Computed values

Crystal  Symmetry  System  Theory  Remark  Result  experiment
HfNi₂Si₂  I4/mmm  (100) surface, 5.6 Å film  DFT (PBE)  -  work function Φ 4.6 eV  -
YSc3In2N6  C2/m  (100) surface, 9.8 Å film  DFT (PBEsol)  -  avg. NN distance r_NN 2.145 Å; slab thickness between the outermost nuclei 8.159 Å; shortest interatomic distance 2.031 Å  -
rocksalt lithium chloride  Fm3̄m  -  DFT (PBEsol)  -  isotropic aggregate V_P 5.546 km s⁻¹; polycrystalline transverse sound velocity 3.307 km s⁻¹; Debye temperature Θ_D from the average sound velocity 430.5 K  longitudinal speed of sound = 5.17 km/s (rock salt, 300 K, Hill average of measured single-crystal constants, ultrasonic pulse), transverse speed of sound = 3.058 km/s (NaCl structure, polycrystal, derived from elastic constants and density, VRH average), Debye temperature = 422 K
InAlS3  Cm  sheet, 1 layer  HSE06@PBE  -  theoretical lowest direct band-gap energy E_dir 2.932 eV  -
Ru2Rh  Cmcm  (001) surface, 6.4 Å film  r2SCAN meta-GGA  doubtful: it includes the strain energy of another functional's geometry  surface energy 2.7 J m-2  -
MgCr2Se4  Fd-3m  -  mBJ  -  maximum local spin moment 2.863 μ_B  -
InAlPAs  Pm  neutral P vacancy (site 1 of 3), 24-atom cell  r2SCAN meta-GGA  -  total magnetic moment per cell 0.924 μ_B; maximum local spin moment 0.071 μ_B  -
hcp cobalt  P6₃/mmc  (0001) surface, 6.0 Å film  DFT (PBEsol)  -  work function Φ 4.9 eV  work function = 5.2 eV (single crystal, (0001) face, angle-resolved photoemission)
zinc-blende AlP  F-43m  -  r2SCAN meta-GGA  -  volume 20 Å³ per atom  -
CoNiCuSn  P2₁/m  -  DFT (PBE)  -  enthalpy of formation 0.0 eV atom⁻¹  -
Re2N  P63/mmc  (10-10) surface, 4.9 Å film  DFT (PBEsol)  -  average DOS within approximately ±0.2 eV of the Fermi level 0.561 states/eV per atom  -
TiCrC₂  R3̄m  -  r2SCAN meta-GGA  -  average DOS within approximately ±0.2 eV of the Fermi level 0.453 states/eV per atom; average v_F 3.061 10⁵ m/s  -
Mg2Zn2SnSiO8  Imm2  -  DFT (PBEsol)  -  enthalpy of formation -2.1 eV atom⁻¹  -
4H-tin disulfide  P6₃mc  freestanding sheet, 2 layers  HSEsol  -  conduction band minimum below the vacuum level 5.2 eV  SnS2 (P-3m1): electron affinity = 4.16 eV (single crystal, 300 K, slight surface contamination, possible band bending, XPS and IPES)
La4N3H3  P2/m  -  DFT (PBE)  doubtful  hole conductivity effective mass (directional harmonic mean) 1.253 mₑ  -
Ag  Fm-3m  (001) surface, 10.3 Å film  DFT (PBEsol)  -  work function Φ 4.3 eV  work function = 4.64 eV (fcc, single crystal, (001) face)
tiemannite (mercury selenide)  -  (110) surface, 4.3 Å film  PET-OMAD-S (machine-learned potential)  -  surface energy 0.2 J m-2  -
beta-quartz germanium dioxide  -  -  HSE06 hybrid DFT  -  theoretical bandgap energy 5.2 eV  GeO2 (rutile, P42/mnm): band gap = 4.68 eV
GaAl3P4  Cc  -  r2SCAN meta-GGA  -  mean Ga–neighbor distance (4 nearest neighbors) 2.369 Å  -
Ca2N  R-3m  (11-20) surface, 7.2 Å film  r2SCAN meta-GGA  doubtful: it includes the strain energy of another functional's geometry  surface energy 0.9 J m-2  -
Ti₂CO₂  I4̄m2  freestanding sheet, 2 layers  GLLB-SC  -  CBM effective mass 0.50 mₑ  -
zinc tin antimonide (ZnSnSb₂)  I4̄2d  -  AM05  -  volume 32 Å³ per atom  -
Mg₃Zn₂CdO₆  P31m  Li_Zn defect, 1 in 6  vdW-DF-C09  doubtful: it includes the strain energy of another functional's geometry  ΔE_sub 1.0 eV  -
PtAuSn₈  C222  (100) surface, 12.9 Å film  DFT (PBEsol)  doubtful: the cells may differ in a second way, such as a distortion that only some of them made, so their differences needn't come from the stated change  average DOS within approximately ±0.2 eV of the Fermi level 0.457 states/eV per atom  -
ZrTiGe₂  Amm2  (010) surface, 7.7 Å film  r2SCAN meta-GGA  -  average DOS within approximately ±0.2 eV of the Fermi level 0.697 states/eV per atom  -
CsRbCd2Br6  Fm-3m  -  PET-OMat-S (machine-learned potential)  -  shear modulus (VRH average) 10.89 GPa; aggregate Young's modulus Y (VRH) 28.54 GPa; max. Γ phonon freq. (computed cell) 165.1 cm^-1; ν_H 0.311; isotropic aggregate V_P 3.017 km s⁻¹; polycrystalline transverse sound velocity 1.581 km s⁻¹  -
MnP-type nickel monosilicide  -  (001) surface, 5.5 Å film  vdW-DF-C09  doubtful: it includes the strain energy of another functional's geometry  surface energy 2.5 J m-2  -
SiC₃  R3m  N_C defect (next to 3 C and 1 Si), under -0.75% of biaxial strain in the (0001) plane ({111} on the underlying cubic axes), 1 in 21  DFT (PBE)  -  total magnetic moment per cell 1 μ_B; maximum local spin moment 0.637 μ_B  -
W₃MoS₈  P6̄m2  Bi_S defect (site 1 of 4), 1 in 24  rVV10  -  theoretical widest gap in the density of states around E_F 0.354 eV; theoretical ε(lowest unoccupied) − ε(highest occupied) 0.000 eV  Mo0.25W0.75S2 (alloy, P63/mmc): optical gap = 1.9 eV (1 layer, reflectance contrast at room temperature)
tetragonal lead titanate  P4mm  Liᵢ⁰ defect, 30-atom cell  DFT (PBEsol)  -  max. displacement of host atoms 0.778 Å  -
HgZnSe₂  P6₃mc  -  PET-OMAD-S (machine-learned potential)  -  volume 25 Å³ per atom  -
Ge₇Sn  P3m1  Bi_Sn defect, 1 in 4  MACE-MPA-0 (machine-learned potential)  -  ΔE_sub 0.6 eV  -